Computed values

- ScTaGa2 (Pmmm): SCAN D(E) averaged from about 0.2 eV below to about 0.2 eV above EF 0.553 states/eV per atom, average band velocity magnitude at EF 4.581 10⁵ m/s
- MgPtAgGa (F-43m), 2 GPa: revPBE D(E) averaged from about 0.2 eV below to about 0.2 eV above EF 0.305 states/eV per atom, average band velocity magnitude at EF 10.62 10⁵ m/s
- FeB-type MnB (Pnma), +4.5% biaxial strain in the (001) plane: DFT (PBEsol) D(E) averaged from about 0.2 eV below to about 0.2 eV above EF 0.513 states/eV per atom, degree of spin polarisation around EF 24.02 %, largest atomic spin magnetic moment 1.927 μB, half-trace of the in-plane stress tensor (compression negative) 22.24 GPa
- In2CN (R-3m): DFT (PBE) D(E) averaged from about 0.2 eV below to about 0.2 eV above EF 0.440 states/eV per atom, average band velocity magnitude at EF 4.934 10⁵ m/s, Voigt–Reuss–Hill shear modulus 71.54 GPa, Young's modulus (Voigt–Reuss–Hill average) 182.9 GPa, stiffness matrix element C11 237.1 GPa, stiffness matrix element C12 94.64 GPa
- Li7Mg (P-6m2): DFT (PBEsol) D(E) averaged from about 0.2 eV below to about 0.2 eV above EF 0.492 states/eV per atom
- WSnS3Se (P3m1), +1% biaxial strain parallel to (0001): PBE+D3(BJ) D(E) averaged from about 0.2 eV below to about 0.2 eV above EF 0.273 states/eV per atom, strain energy per atom 2.548 meV atom⁻¹, half-trace of the in-plane stress tensor (compression negative) 1.577 GPa
- RuCoH3 (Cmcm): rSCAN D(E) averaged from about 0.2 eV below to about 0.2 eV above EF 0.514 states/eV per atom, degree of spin polarisation around EF -65.05 %, largest atomic spin magnetic moment 1.580 μB
- KSc3VP4 (P-43m): r2SCAN meta-GGA D(E) averaged from about 0.2 eV below to about 0.2 eV above EF 0.835 states/eV per atom
- PbSiCSn (R3m), lattice parameters set to GeSiCSn values: DFT (PBE) D(E) averaged from about 0.2 eV below to about 0.2 eV above EF 0.288 states/eV per atom
- La2Ni2Ga3Al (Amm2), +3% biaxial strain parallel to (010): DFT (PBEsol) D(E) averaged from about 0.2 eV below to about 0.2 eV above EF 0.749 states/eV per atom, strain energy per atom 18.98 meV atom⁻¹, half-trace of the in-plane stress tensor (compression negative) 4.935 GPa
- CrSe (P63/mmc): WC D(E) averaged from about 0.2 eV below to about 0.2 eV above EF 0.883 states/eV per atom, average band velocity magnitude at EF 2.855 10⁵ m/s, largest atomic spin magnetic moment 2.736 μB; vs expt.: ordered moment = 2.9 μB (powder, for Cr, in the basal plane, neutron diffraction)
- Ag (R-3m): DFT-LDA D(E) averaged from about 0.2 eV below to about 0.2 eV above EF 0.280 states/eV per atom, average band velocity magnitude at EF 13.18 10⁵ m/s
- Ni4SiGe3 (Pm), +1% biaxial strain parallel to (001): DFT (PBE) D(E) averaged from about 0.2 eV below to about 0.2 eV above EF 0.307 states/eV per atom, strain energy per atom 1.841 meV atom⁻¹, half-trace of the in-plane stress tensor (compression negative) 2.167 GPa
- Cr3Si-type Nb3Al: r2SCAN meta-GGA (remark: doubtful: the average over energy may be far from the value at the Fermi level itself, and can even change the other way) D(E) averaged from about 0.2 eV below to about 0.2 eV above EF 1.501 states/eV per atom
- CrB-type NiB: DFT-LDA D(E) averaged from about 0.2 eV below to about 0.2 eV above EF 0.273 states/eV per atom, average band velocity magnitude at EF 4.923 10⁵ m/s
- Sn3Si (P3m1): DFT-LDA D(E) averaged from about 0.2 eV below to about 0.2 eV above EF 0.106 states/eV per atom
- L12 AgPt3, -1.5% [001] uniaxial strain: PW91 D(E) averaged from about 0.2 eV below to about 0.2 eV above EF 0.930 states/eV per atom, average band velocity magnitude at EF 4.195 10⁵ m/s
- YAuCu4 (F-43m), +3% biaxial strain parallel to (001): DFT (PBE) D(E) averaged from about 0.2 eV below to about 0.2 eV above EF 0.531 states/eV per atom, strain energy per atom 10.65 meV atom⁻¹, half-trace of the in-plane stress tensor (compression negative) 3.987 GPa
- SnSi3C2Ge2 (Cm), -2% [001] uniaxial strain: GFN1-xTB (tight binding) D(E) averaged from about 0.2 eV below to about 0.2 eV above EF 0.059 states/eV per atom, strain energy per atom 3.041 meV atom⁻¹, uniaxial tensile stress (negative in compression) -2.890 GPa
- ZrN (P63/mmc), -0.75% uniaxial strain along [11-20]: DFT (PBEsol) D(E) averaged from about 0.2 eV below to about 0.2 eV above EF 0.260 states/eV per atom
- B2 NbRu, lattice parameters set to HfRu values: DFT (PBE) D(E) averaged from about 0.2 eV below to about 0.2 eV above EF 1.634 states/eV per atom, average band velocity magnitude at EF 3.118 10⁵ m/s
- BaCaRuO4 (I4mm): AM05 D(E) averaged from about 0.2 eV below to about 0.2 eV above EF 0.512 states/eV per atom
- Li2MgPb (Fm-3m): DFT (PBEsol) D(E) averaged from about 0.2 eV below to about 0.2 eV above EF 0.246 states/eV per atom, average band velocity magnitude at EF 8.536 10⁵ m/s, Voigt–Reuss–Hill shear modulus 20.23 GPa, Young's modulus (Voigt–Reuss–Hill average) 50.28 GPa, stiffness matrix element C11 41.26 GPa, stiffness matrix element C12 28.27 GPa
- TaMoCSi (R3m): MS2 D(E) averaged from about 0.2 eV below to about 0.2 eV above EF 0.776 states/eV per atom, average band velocity magnitude at EF 3.859 10⁵ m/s